Simulation summary

According to r²SCAN, PdSbTe (P213) has an average volume per atom of 24 A^3/atom. Measurements on PdSbTe (P213) find a volume of 23.27 Å³/atom (diffraction).
According to r2SCAN+rVV10, SrS$_4$O$_{13}$ (C2/c, #15) has an average volume per atom of 14 A^3/atom.
According to r²SCAN, NbThB$_4$ (Cmmm, #65) has an average volume per atom of 12 A^3/atom.
According to r²SCAN, loellingite FeAs$_2$ has an average volume per atom of 15 A^3/atom. As measured, it has a volume of 15.23 Å³/atom (diffraction).
According to vdW-DF3-opt2, W$_2$LiN$_4$H$_3$ (R3m, #160) has an average volume per atom of 8 A^3/atom.
At the HSE level, Ba2MgPdH6 (Fm-3m) shows an average volume per atom of 13 A^3/atom.
According to r2SCAN+rVV10, RaPdAs2 (Cmcm) has an average volume per atom of 24 A^3/atom.
At the r²SCAN level, Ru$_5$Ti$_4$Sb$_2$ (P3m1, #156) shows an average volume per atom of 16 A^3/atom.
At the r²SCAN level, Pt$_2$PaTh (P2$_1$/c, #14) shows an average volume per atom of 24 A^3/atom.
According to HSE, ZnNaPS$_4$ (I$\bar{4}$, #82) has an average volume per atom of 24 A^3/atom.
According to r²SCAN, PbCa$_2$H$_2$ (I4/mmm, #139) has an average volume per atom of 20 A^3/atom.
According to GGA-PBEsol, Mo$_2$BaN$_4$ (P6$_3$22, #182) has an average volume per atom of 17 A^3/atom.
According to vdW-DF3-opt2, AgBr$_2$ (C2/m, #12) has an average volume per atom of 27 A^3/atom.
At the r²SCAN level, PdPS (P213) shows an average volume per atom of 17 A^3/atom.
At the optB86b-vdW level, NbO$_2$Cl (Ama2, #40) shows an average volume per atom of 18 A^3/atom.
According to r²SCAN, K2MnP2 (Ibam) has an average volume per atom of 28 A^3/atom.
At the HSE level, Rb$_2$C$_2$O$_4$ (Pbam, #55) shows an average volume per atom of 17 A^3/atom. In the lab, Rb2C2O4 (Pbam) shows a volume of 16.09 Å³/atom (diffraction).
According to r²SCAN, Cd$_5$Si$_5$Sb$_2$As$_8$ (C2, #5) has an average volume per atom of 25 A^3/atom.
At the r2SCAN+rVV10 level, TlGeIBr$_2$ (Cm, #8) shows an average volume per atom of 36 A^3/atom.
According to r²SCAN, Ti$_2$NdLiO$_6$ (R3, #146) has an average volume per atom of 11 A^3/atom.
At the r2SCAN+rVV10 level, GaSn2Br5 (P21/c) shows an average volume per atom of 30 A^3/atom.
According to r²SCAN, Pt$_3$CdO$_6$ (Cmmm, #65) has an average volume per atom of 12 A^3/atom.
At the r²SCAN level, BeNi$_2$H$_2$ (I4/mmm, #139) shows an average volume per atom of 7 A^3/atom.
According to r²SCAN, InPd$_5$S (P4/mmm, #123) has an average volume per atom of 16 A^3/atom.